Experimentally, unstrained BaTiO3 (R3m) has a volume of 12.84 Å³/atom (diffraction). Calculations on rhombohedral BaTiO₃ (uniaxial strain ε = +1% along [112̄0]) with vdW-DF3-opt2 yield an average volume per atom of 13.1 Å³/atom. With TPSSh, we obtain for trigonal Cd₂PbS₂Te (space group P3m1) a theoretical Eg^dir of 1.188 eV. Measurements on unstrained FePt3 (Pm-3m) find an ordered moment of 3.3 μB (for Fe). Calculations on isoferroplatinum (FePt₃) (biaxial ε∥ = +0.8%, (001) plane) with r2SCAN meta-GGA (remark: not the ground state) yield an electronic density of states near the Fermi level (within about 0.2 eV) of 0.716 states/eV per atom, an avg. Fermi velocity vF of 4.280 10⁵ m/s, a spin polarization near the Fermi level of -24.58 %, a largest local magnetic moment (spin contribution) of 3.581 Bohr magnetons, an elastic strain energy of 1.432 meV/atom and an average in-plane stress (tensile positive) of 2.067 GPa. With DFT (PBEsol), we obtain for rock-salt ZnO (space group Fm-3m) (-0.75% biaxial strain in the (110) plane) an elastic strain energy of 1.405 meV/atom and an average in-plane stress (tensile positive) of -2.261 GPa.